C10H12N2O7 (P1) by r²SCAN+rVV10 => Pugh ratio (K/G) 2.19, longitudinal acoustic velocity 4.49 km s⁻¹, transverse wave speed cT 2.39 km s⁻¹, mean sound speed 2.67 km s⁻¹, θD 386 K, minimum lattice thermal conductivity 1.2 W/(m·K)
CuAuGe (P4/nmm) by r²SCAN (remark: metallic, and in good metals electrons carry most of the heat) => Pugh ratio (K/G) 6.48, longitudinal acoustic velocity 3.43 km s⁻¹, transverse wave speed cT 1.23 km s⁻¹, mean sound speed 1.39 km s⁻¹, θD 165 K, minimum lattice thermal conductivity 0.52 W/(m·K)
HfTi2Ni4Sb4 (I-42m) by r²SCAN => Pugh ratio (K/G) 1.80, longitudinal acoustic velocity 5.20 km s⁻¹, transverse wave speed cT 2.94 km s⁻¹, mean sound speed 3.27 km s⁻¹, θD 366 K, minimum lattice thermal conductivity 0.87 W/(m·K)
Mg3WO6 (P2_1/c) by r²SCAN => Pugh ratio (K/G) 1.74, longitudinal acoustic velocity 6.91 km s⁻¹, transverse wave speed cT 3.94 km s⁻¹, mean sound speed 4.38 km s⁻¹, θD 601 K, minimum lattice thermal conductivity 1.8 W/(m·K)
Sr3SbAs (Pmmn) by r²SCAN+rVV10 => Pugh ratio (K/G) 1.64, longitudinal acoustic velocity 3.88 km s⁻¹, transverse wave speed cT 2.25 km s⁻¹, mean sound speed 2.50 km s⁻¹, θD 227 K, minimum lattice thermal conductivity 0.44 W/(m·K)
Y2NiGa3 (Pmm2) by r²SCAN (remark: metallic, and in good metals electrons carry most of the heat) => Pugh ratio (K/G) 1.70, longitudinal acoustic velocity 4.94 km s⁻¹, transverse wave speed cT 2.84 km s⁻¹, mean sound speed 3.15 km s⁻¹, θD 349 K, minimum lattice thermal conductivity 0.82 W/(m·K)
FeNi4Rh (Amm2) by r²SCAN (remark: metallic, and in good metals electrons carry most of the heat) => Pugh ratio (K/G) 2.56, longitudinal acoustic velocity 5.92 km s⁻¹, transverse wave speed cT 3.00 km s⁻¹, mean sound speed 3.36 km s⁻¹, θD 445 K, minimum lattice thermal conductivity 1.3 W/(m·K)
NiSi (C2/m) by r²SCAN (remark: metallic, and in good metals electrons carry most of the heat) => Pugh ratio (K/G) 2.40, longitudinal acoustic velocity 6.60 km s⁻¹, transverse wave speed cT 3.41 km s⁻¹, mean sound speed 3.82 km s⁻¹, θD 497 K, minimum lattice thermal conductivity 1.4 W/(m·K) [lab value: NiSi (Pnma): Debye temperature = 497 K (single crystal, calorimetric, T^3 term of the low-temperature specific heat)]
MgCo4Ga5 (P4/mmm) by r²SCAN (remark: metallic, and in good metals electrons carry most of the heat) => Pugh ratio (K/G) 2.39, longitudinal acoustic velocity 5.01 km s⁻¹, transverse wave speed cT 2.60 km s⁻¹, mean sound speed 2.91 km s⁻¹, θD 369 K, minimum lattice thermal conductivity 1.0 W/(m·K)
HfTi3N2 (P-3m1) by r²SCAN (remark: metallic, and in good metals electrons carry most of the heat) => Pugh ratio (K/G) 2.06, longitudinal acoustic velocity 6.33 km s⁻¹, transverse wave speed cT 3.44 km s⁻¹, mean sound speed 3.83 km s⁻¹, θD 483 K, minimum lattice thermal conductivity 1.3 W/(m·K)
YWN3 (C2/c) by r²SCAN => Pugh ratio (K/G) 1.52, longitudinal acoustic velocity 4.44 km s⁻¹, transverse wave speed cT 2.63 km s⁻¹, mean sound speed 2.91 km s⁻¹, θD 350 K, minimum lattice thermal conductivity 0.88 W/(m·K)
SrLaMgTaO6 (Pc) by r²SCAN => Pugh ratio (K/G) 1.80, longitudinal acoustic velocity 6.14 km s⁻¹, transverse wave speed cT 3.47 km s⁻¹, mean sound speed 3.86 km s⁻¹, θD 492 K, minimum lattice thermal conductivity 1.3 W/(m·K)
iridium monosilicide (P2_1/c) by r²SCAN (remark: metallic, and in good metals electrons carry most of the heat) => Pugh ratio (K/G) 2.13, longitudinal acoustic velocity 5.24 km s⁻¹, transverse wave speed cT 2.82 km s⁻¹, mean sound speed 3.15 km s⁻¹, θD 390 K, minimum lattice thermal conductivity 1.1 W/(m·K)
BiNiSbO6 (P4_2nm) by r²SCAN+U => Pugh ratio (K/G) 2.11, longitudinal acoustic velocity 6.14 km s⁻¹, transverse wave speed cT 3.31 km s⁻¹, mean sound speed 3.69 km s⁻¹, θD 482 K, minimum lattice thermal conductivity 1.4 W/(m·K)
La2InO2 (I4/mmm) by r²SCAN => Pugh ratio (K/G) 1.79, longitudinal acoustic velocity 4.06 km s⁻¹, transverse wave speed cT 2.30 km s⁻¹, mean sound speed 2.55 km s⁻¹, θD 264 K, minimum lattice thermal conductivity 0.58 W/(m·K)
Sb2TeSe2 (R-3m) by r²SCAN+rVV10 => Pugh ratio (K/G) 1.62, longitudinal acoustic velocity 3.20 km s⁻¹, transverse wave speed cT 1.86 km s⁻¹, mean sound speed 2.07 km s⁻¹, θD 200 K, minimum lattice thermal conductivity 0.41 W/(m·K)